We ran r²SCAN on monoclinic Li$_{2}$Zn$_{2}$SiTe$_{5}$ (C2) and found that its ΔE$_{f}$ is -0.60 eV/atom.

When Hg3Se2Cl2 (P-4m2) is calculated with r²SCAN+rVV10, the ΔE$_{f}$ is -0.46 eV/atom.

We ran r²SCAN+rVV10 on orthorhombic RbCuSe (Cmcm) and found that its ΔE$_{f}$ is -0.74 eV/atom.

In experiments on CuS (P63/mmc), the formation enthalpy is -54 kJ/mol (298 K, thermochemical tables). When CuS (Amm2) is calculated with PBEsol, the ΔE$_{f}$ is -0.23 eV/atom.

We ran r²SCAN+rVV10 on orthorhombic GaTeF (Cmce) and found that its ΔE$_{f}$ is -1.39 eV/atom.

We ran r²SCAN on orthorhombic LuY$_{4}$In$_{3}$ (Cmcm) and found that its ΔE$_{f}$ is -0.51 eV/atom.

When monoclinic Ga$_{2}$Al(AsO$_{4}$)$_{3}$ (C2) is calculated with HSE06, the ΔE$_{f}$ is -1.75 eV/atom.

When UO2(SeO3) (P21/m) is measured, the formation enthalpy is -1522 kJ/mol (298.15 K). We ran r²SCAN+rVV10 on monoclinic uranyl selenite (UO$_{2}$(SeO$_{3}$)) (P2$_{1}$/m) and found that its ΔE$_{f}$ is -2.23 eV/atom.